formula; symmetry; system; method; remark; result; experiment
LaAgIn₂Al; #119; -; PBEsol+D3; -; density of states N(E) averaged over approximately EF ± 0.2 eV 0.247 states/eV per atom; -
c-BN; -; -; PBEsol; -; theoretical lowest direct bandgap 8.857 eV; BN (hexagonal (layered), P63/mmc): smallest direct gap = 6.42 eV (film, 300 K, photocurrent excitation spectroscopy)
Cd₃Hg₂SSe₄; #160; [0001] axis strained uniaxially by -1%; r2SCAN; -; "lattice parameter along the a axis 4.334 Å; unit cell dimension c 52.35 Å; volumetric mass density 6.354 g/cm3; mean NN distance 2.628 Å; d_min(Se–first shell) 2.647 Å; distance from Se to its farthest first-shell neighbor 2.673 Å"; -
Ti2MoRh; Fm-3m; -; PBEsol; -; "density of states N(E) averaged over approximately EF ± 0.2 eV 0.915 states/eV per atom; Fermi-surface average of vF 3.481 10⁵ m/s"; -
C₈H₆N₂S₆; #14; -; HSE06+D3; -; "lattice parameter along the a axis 4.214 Å; cell parameter along the b axis 9.997 Å; unit cell dimension c 14.88 Å; volumetric mass density 1.716 g/cm3; mean NN distance 1.347 Å; angle between the a and c axes of the conventional cell 94.99 degrees"; a = 4.046, b = 9.986, c = 14.858 Å (single crystal, 150 K, single-crystal X-ray diffraction, on the paper's own axes)
MgZr₂Pt₉; #123; lattice parameters set to MgTi₂Pt₉ values; HSE06; -; density of states N(E) averaged over approximately EF ± 0.4 eV 0.393 states/eV per atom; -
RbKNaSb; P63mc; -; PBEsol; without LO-TO splitting; highest-frequency Γ mode without LO–TO splitting 148 cm⁻¹; -
Cs₂InSb; #11; [010] axis strained uniaxially by +1%; revTPSS; -; theoretical lowest direct bandgap 0.437 eV; -
NiRuF6; P312; -; r2SCAN; -; "lattice parameter along the a axis 4.816 Å; unit cell dimension c 4.605 Å; volumetric mass density 4.914 g/cm3; mean NN distance 1.942 Å"; -
UCoAl; #189; under biaxial strain of +0.75% in the (0001) plane; r2SCAN; doubtful; "density of states N(E) averaged over approximately EF ± 0.2 eV 0.759 states/eV per atom; spin polarization ratio near the Fermi energy 10.53 %"; -
GaInN2; P-3m1; -; rev-vdW-DF2; -; theoretical lowest direct bandgap 0.590 eV; In0.5Ga0.5N (alloy, wurtzite, P63mc): band gap = 1.75 eV (film, 295 K, optical absorption)
YFe₂Ge₂; #139; -; PBEsol; doubtful: it relaxed to a cell whose proportions differ from the given one's by over 8%; volume 15.4 Å³ per atom; -
MgHg2Zn2S5; C2221; -; PET-OMat-S (machine-learned potential); -; incompressibility 58 GPa; -
HfCoSi; #62; under biaxial strain of -1% in the (010) plane; PBEsol; -; volume 13.9 Å³ per atom; -
Gd₃HfO; #115; -; PBEsol; -; net spin moment 0.00 Bohr magnetons per atom; -
ordered Ge₀.₁₂₅Si₀.₈₇₅; #8; under biaxial strain of -1.6% in the (010) plane; GLLB-SC; -; theoretical lowest direct bandgap 1.210 eV; -